First-principles data

| Formula | Symmetry | System | Functional | Remark | CBM effective mass [m_0] | experimental value |
|---|---|---|---|---|---|---|
| Ag1 Bi1 O2 | R$\bar{3}$m | biaxially strained by +1.5% in the (0001) plane | r²SCAN | - | 0.46 | - |
| Cl12 Cs4 Ge1 Ti1 | R$\bar{3}$m | at 8 GPa | r²SCAN+D3(BJ) | - | 1.18 | - |
| MgHf2O5 | Cmcm | at 7.5 GPa | PBEsol | doubtful | 0.52 | - |
| In3 N8 Sc4 Y1 | Pm | biaxially strained by +1.6% in the (001) plane | PBEsol | - | 0.42 | - |
| Ge4 Si1 Sn1 | P2$_{1}$ | - | r²SCAN | doubtful: the gap is so narrow that the bands may be inverted | 0.12 | - |
| SnZnO2 | P4mm | - | PBE+D3(BJ) | doubtful | 0.32 | - |
| IrP2 | P21/c | - | LDA | - | 0.91 | - |
| Ca1 O4 Sr1 Ti1 | I4mm | biaxially strained by -3% in the (001) plane, cell otherwise fixed | PBE | doubtful | 0.57 | - |
| Cu4In3GaO8 | C2/m | - | PBEsol | - | 0.47 | - |
| Li2 O6 Te1 Ti1 | R3 | in the unit cell of Li$_{2}$ZrTeO$_{6}$ | LDA | - | 0.95 | - |
| yttrium orthoniobate | I$\bar{4}$m2 | - | PBEsol | doubtful | 0.46 | - |
| Na2PbO2 | C2/c | - | PBE+rVV10L | - | 0.78 | - |
| In1 N6 Sc4 Y1 | C2/m | - | r²SCAN | doubtful | 0.40 | - |
| ordered Hf$_{0.25}$Zr$_{0.5}$Ti$_{0.25}$O$_{2}$ | Pm | biaxially strained by +1.5% in the (001) plane | PBE | - | 1.24 | - |
| LaYAlScO6 | R3 | - | PBEsol | - | 0.63 | - |
| In1 N5 Sc3 Y1 | Cm | +3.6% [010] uniaxial strain, lateral dimensions fixed | LDA | - | 0.41 | - |
| alpha-Ga2O3 | R-3c | +2% uniaxial strain along [0001] | LDA | - | 0.23 | Ga2O3 (alpha (corundum, rhombohedral), R-3c): electron mass = 0.316 m_e (film, along c, infrared ellipsometry) |
| As1 Mn1 Na1 | P4/nmm | biaxially strained by +1.2% in the (110) plane | PBE | doubtful: the gap is so narrow that the bands may be inverted | 1.81 | - |
| smithsonite (zinc(II) carbonate) | - | biaxially strained by +0.5% in the (0001) plane | PBEsol | - | 0.67 | - |
| Na2CuClBr2 | P3m1 | - | PBE | - | 0.31 | - |
| Nb1 O5 Ta1 | I4mm | at 2 GPa | WC | - | 0.37 | - |
| ordered Ge$_{0.5}$Sn$_{0.5}$Si$_{2}$N$_{4}$ | P1 | [100] axis strained uniaxially by -2.4% | GFN1-xTB (tight binding) | - | 0.78 | - |
| ordered CuIn$_{0.5}$Al$_{0.5}$O$_{2}$ | P$\bar{3}$m1 | - | rev-vdW-DF2+U | - | 0.47 | - |
| Al1 Ga1 S3 | Cc | biaxially strained by +1.5% in the (001) plane, cell otherwise fixed | PBEsol | - | 0.31 | - |
| Cu1 Li1 S1 | F$\bar{4}$3m | - | PBEsol+D3(BJ) | - | 0.21 | - |
| Al1 Ni2 Sb1 Ti2 | R3m | biaxially strained by +0.8% in the (0001) plane | PBEsol | - | 0.84 | - |
| beta-disodium disulfide | P6$_{3}$/mmc | - | PBE+D3(BJ) | - | 0.47 | - |
| ZrSSe | C2/m | on the lattice of SnSSe | r²SCAN+rVV10 | doubtful | 0.57 | - |
| Al1 B7 N8 | Cm | at 4 GPa | vdW-DF-C09 | - | 1.65 | - |
| ordered Hf$_{0.5}$Zr$_{0.5}$O$_{2}$ | I4$_{1}$/a | biaxially strained by +3% in the (001) plane | PBE | - | 0.83 | - |
| Cd1 O6 Sn1 Zn4 | R3 | - | PW91 | - | 1.34 | - |
| Hf2 O6 Sn1 | P$\bar{3}$m1 | - | PBEsol | - | 0.59 | - |